DFT results

Q: What does PET-OMAD-S (machine-learned potential) give for CaTe2 (I4/mcm) (remark: without LO-TO splitting)?
A: The maximum zone-center phonon frequency (no LO-TO splitting) is 182 cm-1.

Task: estimate the HSE06 result for Cu2ScLuO4 (P-3m1).
Answer: calculated direct gap Eg,dir 3.899 eV

Task: estimate the r²SCAN+D3(BJ) result for Mg2H2O3 (P-3m1) (-3% [11-20] uniaxial strain, lateral dimensions fixed).
Answer: calculated direct gap Eg,dir 4.987 eV

Task: estimate the PBEsol result for InAlO2 (I4mm) (+2% [110] uniaxial strain, lateral dimensions fixed).
Answer: calculated E_gap 2.08 eV

Task: estimate the PET-OMAD-S (machine-learned potential) result for Ga2Se2Te (I41md).
Answer: mean atomic volume 28.2 Å³ per atom
As measured, it has a volume of 28.26 Å³/atom (diffraction).

Task: estimate the PET-OMat-S (machine-learned potential) result for Rb2AgIrCl6 (P-3m1).
Answer: mean atomic volume 30.6 Å³ per atom

Q: What does PET-MAD-S 1.6 (machine-learned potential) give for NbWO5 (Amm2)?
A: The frequency of the lowest Γ-point optical mode (negative values denote imaginary frequencies) is 69.97 cm-1.

Task: estimate the HSE06 result for PbAg2Se2O8 (R-3m).
Answer: calculated E_gap 3.64 eV

Task: estimate the HSE06 result for V4Ta2C3N3 (P3m1).
Answer: mean atomic volume 9.3 Å³ per atom

Q: What does r2SCAN give for V2PbSrO8 (P-3) (same cell size and shape as SrGeV2O8)?
A: The ⟨dNN⟩ is 1.800 angstrom and the average of the 6 shortest interatomic distances from the Pb site is 2.111 angstrom.

Task: estimate the PBEsol result for ZnCdSe2 (P-4m2) (+1% isotropic strain within the (001) plane).
Answer: calculated direct gap Eg,dir 0.714 eV
As measured, unstrained ZnCdSe2 (alloy, F-43m) has a band gap of 2.1 eV (experimental value quoted from Adachi's 2009 compilation).

Task: estimate the MS1 result for GeSi4 (I-4m2).
Answer: mean atomic volume 20.6 Å³ per atom

Q: What does PBEsol give for NaC2O2 (C2/m)?
A: The lattice parameter a is 12.37 angstrom, the b-axis length is 6.237 angstrom, the cell length c is 3.436 angstrom, the density is 2.039 g/cm3, the ⟨dNN⟩ is 1.484 angstrom and the interaxial angle β in the conventional cell is 103.9 °.

Q: What does HISS give for Pb2Ni2BaO7 (I4/mmm) (remark: not the ground state; doubtful)?
A: The calculated E_gap is 1.66 eV.

Q: What does LDA give for Ba2NF (R-3m) (P = 8 GPa)?
A: The mean atomic volume is 19.5 Å³ per atom.

Q: What does PBE0 give for γ-magnesium hydride (Pbcn) (input cell of Pbcn symmetry)?
A: The calculated direct gap Eg,dir is 5.607 eV.